Calculated properties

Q: What does PBE+D3(BJ) give for Hf3 S1 Se4 Te1 (space group #156)?
A: The N(E) within ~0.2 eV of EF is 0.147 states/eV per atom.

Task: estimate the PBE result for Ca1 Hf1 O6 Sc2 (space group #155).
Answer: cell volume per atom 12.6 Å3/atom

Task: estimate the HSE06@PBE result for Cl4 Mo1 N2 Si1 (space group #38).
Answer: computed minimum direct energy gap 3.180 eV

Q: What does LDA give for Zr3Ni3Sb4 (space group I-43d) (at 5 GPa)?
A: The computed minimum direct energy gap is 0.721 eV.

Q: What does PBEsol give for beta-InGaO3 ((001) biaxial strain, ε∥ = +1.6%, ε⊥ = 0)?
A: The strain energy is 5.952 meV per atom and the average in-plane stress (σxx + σyy)/2 (tensile > 0) is 5.060 GPa.

Q: What does PET-OMat-S (machine-learned potential) give for cubic CaTiO3 (space group Pm-3m)?
A: The cell volume per atom is 11.8 Å3/atom.
In experiments on CaTiO3 (Pnma), the volume is 11.17 Å³/atom (diffraction).

Task: estimate the PBEsol result for Al1 As7 In6 (space group #8).
Answer: cell volume per atom 27.3 Å3/atom

Task: estimate the PBE result for Fe6 Si1 Zn1 (space group #10).
Answer: net magnetization 1.66 μ_B/atom

Q: What does PBEsol give for TlNaF2 (space group R-3m)?
A: The cell volume per atom is 16.2 Å3/atom.

Q: What does MEAM (force field) give for Fe3 Mn1 (space group #221) (+1.5% biaxial strain parallel to (001)) (remark: without LO-TO splitting)?
A: The highest phonon wavenumber at q = 0 (without LO–TO splitting) is 218 cm-1.

Q: What does HSE06@PBE give for Al1 Ga1 O3 (space group #155)?
A: The computed minimum direct energy gap is 5.578 eV.
In experiments on Al1 Ga1 O3 (alloy, R-3c), the band gap is 6.45 eV (film, XPS energy-loss onset).

Task: estimate the MACE-MPA-0+D3(BJ) (machine-learned potential) result for InGa2AlO6 (space group R3) (-3% uniaxial strain along [11-20]).
Answer: cell volume per atom 10.1 Å3/atom

Task: estimate the r2SCAN result for In1 O3 Sc1 (space group #221).
Answer: B0 144 GPa

Q: What does PBE give for Fe1 Mn1 Ni3 Pd3 (space group #115)?
A: The N(E) within ~0.2 eV of EF is 0.686 states/eV per atom, the spin polarisation in the vicinity of the Fermi level is -55.00 % and the largest atomic spin magnetic moment is 3.601 μB.

Q: What does mBJ give for K2 Se5 Sn2 (space group #15) (+2% biaxial strain parallel to (010)) (remark: doubtful: the result may have an error that comes from the set-up or the analysis)?
A: The average electron effective mass is 0.44 m₀.

Q: What does PW91 give for O8 Ta1 W2 (space group #65)?
A: The ΔEf is -2.37 eV atom⁻¹.

Task: estimate the r2SCAN result for GaAl3Sb2As2 (space group Pm).
Answer: lattice parameter along the a axis 6.878 Å, length of lattice vector b 4.180 Å, unit cell dimension c 7.229 Å, theoretical density 4.347 g/cm3, mean NN distance 2.517 Å and lattice parameter β (conventional cell) 90.03 deg

Q: What does PET-MAD-S 1.6 (machine-learned potential) give for Mg3 P2 (space group #164)?
A: The c44 is 35.13 GPa, the Poisson's ratio (Voigt–Reuss–Hill average) is 0.276, the polycrystalline longitudinal sound velocity is 6.973 km/s, the polycrystalline transverse sound velocity is 3.882 km/s and the Debye temperature ΘD from the average sound velocity is 479.0 K.

Task: estimate the PBEsol result for AgGaSeTe (space group Cc) (-1.2% biaxial strain in the (001) plane).
Answer: lattice parameter along the a axis 8.513 Å, length of lattice vector b 8.514 Å, unit cell dimension c 7.197 Å, theoretical density 5.962 g/cm3, mean NN distance 2.522 Å and smallest first-neighbour distance of selenium 2.438 Å

Task: estimate the HSE06@PBE result for Ge1 Hf1 Mg4 O8 (space group #156).
Answer: computed minimum direct energy gap 5.071 eV

Task: estimate the SevenNet-l3i5 (machine-learned potential) result for Ba2 Fe1 Hg1 S4 (space group #123) (+1% biaxial strain parallel to (110)).
Answer: strain energy 1.394 meV per atom and average in-plane stress (σxx + σyy)/2 (tensile > 0) 0.738 GPa

Q: What does HSE06 give for P2 Se5 (space group #43) ((100) biaxial strain, ε∥ = +2.4%, ε⊥ = 0)?
A: The computed bandgap is 1.31 eV.

Task: estimate the MACE-MPA-0 (machine-learned potential) result for W3VSe6Te2 (space group P3m1) (remark: doubtful: it includes the strain energy of another functional's geometry).
Answer: ΔEf -0.43 eV atom⁻¹

Task: estimate the HSE06@PBE result for Sr2MgWO6 (space group I4/m) (+1.6% uniaxial strain along [001], other dimensions held).
Answer: computed bandgap 4.85 eV
Experiment gives unstrained Sr2MgWO6 (I4/m) an optical gap of 3.6 eV (onset of absorption, approximate).